| formula | symmetry | system | functional | remark | result | expt. |
|---|---|---|---|---|---|---|
| SnGe3 | R3m | -1.5% uniaxial strain along [11-20] | DFT-LDA | - | N(E) within ~0.2 eV of E_F 0.040 states/eV per atom; energy difference ΔE with respect to the unstrained lattice 1.821 meV atom⁻¹; tension-positive uniaxial stress -1.581 GPa | - |
| Mn3PtO | No. 115 | - | TPSS | doubtful | magnetic moment per atom 0.00 μB/atom | - |
| ZrTi3N4 | No. 221 | - | r2SCAN meta-GGA | - | ΔE_f -1.90 eV atom⁻¹ | - |
| LiZr2NiIn | No. 65 | - | MACE-MPA-0 (machine-learned potential) | - | lowest optical phonon frequency at Γ (imaginary shown as negative) 66.33 cm⁻¹ | - |
| YSc2In2N5 | R3m | +1.6% biaxial strain in the (0001) plane | DFT-LDA | - | direction-averaged hole mass m_h (harmonic mean) 0.574 m_e; energy difference ΔE with respect to the unstrained lattice 7.898 meV atom⁻¹; average of the two in-plane principal stresses (tension taken as positive) 6.620 GPa | - |
| MgZnTe2 | No. 156 | - | DFT-LDA | - | theoretical band gap 1.43 eV | - |
| Ni | Fm-3m | - | r2SCAN meta-GGA | - | N(E) within ~0.2 eV of E_F 1.289 states/eV per atom; ⟨v_F⟩ 3.423 10⁵ m/s; spin polarization near E_F -77.46 %; maximum atom-resolved spin moment 0.712 Bohr magnetons | ordered moment 0.6 μB (for Ni, reduced to saturation at 0 K) |
| In6Te7 | No. 11 | - | MACE-MPA-0 (machine-learned potential) | without LO-TO splitting | highest optical phonon frequency at Γ 177 cm⁻¹ | - |